GGA-PBEsol gives ordered PbS0.5Se0.5 (space group R-3m, no. 166) (at 0.5 GPa) a unit-cell edge length a of 4.229 angstrom, a lattice constant c of 20.71 angstrom, a crystal density of 8.160 g/cm^3, an average nearest-neighbour interatomic distance of 2.971 angstrom and a ⟨dNN⟩ (Pb site, 6-fold coordination) of 2.990 angstrom.
mBJ gives MgCo2O3 (space group P3m1, no. 156) a magnetization M of 1.00 μB per atom.
CHGNet 0.3.0 (machine-learned potential) predicts that HfTi3AlN3 (space group P-3m1, no. 164) has a volume of 12.1 A^3/atom.
LAK predicts that Pb5CdTe6 (space group C2/m, no. 12) (+4.5% uniaxial strain along [010]) has a ΔE vs. the undeformed cell of 3.574 meV/atom and a uniaxial normal stress (compression negative) of 1.142 GPa.
GGA-PBE gives Hf2NbTiO8 (space group P-4m2, no. 115) (on the lattice of Hf2GeTiO8) an average nearest-neighbour interatomic distance of 1.991 angstrom and a ⟨dNN⟩ (Nb site, 4-fold coordination) of 1.976 angstrom.
r²SCAN predicts that CoAg2Al (space group P3m1, no. 156) (spins ferromagnetic) (remark: doubtful: it includes the strain energy of another functional's geometry) has a ΔEf of 0.07 eV atom⁻¹.
As measured, unstrained HfO2 (monoclinic, P21/c) has a smallest direct gap of 5.61 eV (powder, 300 K, diffuse reflectance). HSE06@PBE predicts that HfO2 (space group P42/nmc) (+1% uniaxial strain along [001]) has a calculated smallest valence-to-conduction band gap at the same k-point of 6.529 eV.
SevenNet-l3i5+D3(BJ) (machine-learned potential) predicts that BNO4 (space group I-4, no. 82) has an elastic stiffness c44 of 142.4 GPa.
GGA-PBE gives YAlO3 (space group R-3c) (+1.5% uniaxial strain along [0001], other dimensions held) a ΔE vs. the undeformed cell of 2.505 meV/atom and a uniaxial normal stress (compression negative) of 5.090 GPa.
GGA-PBEsol gives BaZn2P2 (space group P-3m1, no. 164) a ΔEf of -0.67 eV atom⁻¹.
r²SCAN predicts that Ru3NiPt2Al6 (space group Cmmm) has a unit-cell edge length a of 4.271 angstrom, a unit-cell parameter b of 12.83 angstrom, a lattice constant c of 5.847 angstrom, a crystal density of 9.474 g/cm^3 and an average nearest-neighbour interatomic distance of 2.553 angstrom.
GGA-PBEsol predicts that TaCoW2 (space group F-43m, no. 216) (remark: not the ground state) has a magnetization M of 0.39 μB per atom.